{"formula": "Rb3Cr3Te5S", "sg": "Cm", "xc": "GGA-PBEsol", "atomic volume [Å³/atom]": 28.1}
{"formula": "Ba2FeO2F2", "sg": "I4/mmm", "xc": "r²SCAN+rVV10", "atomic volume [Å³/atom]": 17.0}
{"formula": "ZnSnO2", "sg": "I4mm", "xc": "r²SCAN", "atomic volume [Å³/atom]": 15.9}
{"formula": "B2 VRu", "sg": "Pm-3m", "xc": "r²SCAN", "atomic volume [Å³/atom]": 13.3, "experiment": "volume 13.50 Å³/atom (diffraction)"}
{"formula": "Ga2Al5As7", "sg": "R3m", "xc": "DFT-LDA", "atomic volume [Å³/atom]": 22.4}
{"formula": "hexagonal LiO", "sg": "P63/mmc", "case": "under uniaxial strain of -1% in the [11-20] direction", "xc": "PET-OMAD-S+D3(BJ) (machine-learned potential)", "atomic volume [Å³/atom]": 7.6, "experiment": "unstrained LiO (P63/mmc): volume 8.37 Å³/atom (diffraction)"}
{"formula": "In4BAs4Sb", "sg": "R3m", "xc": "r²SCAN+D4", "atomic volume [Å³/atom]": 26.6}
{"formula": "AuCuGa2Te4", "sg": "I-42m", "xc": "DFT-LDA", "atomic volume [Å³/atom]": 28.1}
{"formula": "MoRu", "sg": "Pmma", "xc": "MACE-MPA-0 (machine-learned potential)", "atomic volume [Å³/atom]": 15.0}
{"formula": "Na2PdH6", "sg": "Fm-3m", "case": "under uniaxial strain of +1% in the [001] direction", "xc": "GGA-PBEsol", "atomic volume [Å³/atom]": 10.6}
{"formula": "HfTa2S5Se", "sg": "P3m1", "xc": "optPBE-vdW", "atomic volume [Å³/atom]": 21.7}
{"formula": "ZrSn2S5Se", "sg": "P3m1", "xc": "vdW-DF3-opt2", "atomic volume [Å³/atom]": 23.2}
{"formula": "Ga2MoWO8F2", "sg": "P-4m2", "case": "under uniaxial strain of +1.6% in the [100] direction", "xc": "GGA-PBEsol", "atomic volume [Å³/atom]": 13.2}
{"formula": "Li2HgPbTe4", "sg": "I-42m", "xc": "PET-MAD-S 1.6 (machine-learned potential)", "atomic volume [Å³/atom]": 33.7}
{"formula": "LaPtO4", "sg": "P-1", "xc": "GGA-PBEsol", "atomic volume [Å³/atom]": 14.1}
{"formula": "TaMoVCrC2", "sg": "P4mm", "xc": "HSE", "atomic volume [Å³/atom]": 11.3}
{"formula": "monoclinic SrC2", "xc": "DFT-LDA", "atomic volume [Å³/atom]": 18.1, "experiment": "volume 19.25 Å³/atom (diffraction)"}
{"formula": "Pb3Sn2S3Se2", "sg": "R3m", "case": "at 0.5 GPa", "xc": "MS0", "atomic volume [Å³/atom]": 26.6}
{"formula": "BaSrLa2Au8", "sg": "Immm", "xc": "BEEF-vdW", "atomic volume [Å³/atom]": 27.0}
{"formula": "BaSr2CaSeS3", "sg": "Pm", "xc": "optB88-vdW", "atomic volume [Å³/atom]": 28.9}
{"formula": "Ti2Pt2NiCuZn2", "sg": "P-4m2", "xc": "GGA-PBEsol", "atomic volume [Å³/atom]": 13.7}
{"formula": "VPd3Au2", "sg": "Cmmm", "xc": "r²SCAN", "remark": "not the ground state", "atomic volume [Å³/atom]": 15.6}
{"formula": "TiNi2", "sg": "Fd-3m", "xc": "r²SCAN", "atomic volume [Å³/atom]": 12.2}
{"formula": "cubic LaFeO3", "xc": "HSEsol", "atomic volume [Å³/atom]": 11.7, "experiment": "LaFeO3 (Pnma): volume 12.14 Å³/atom (275 K, diffraction)"}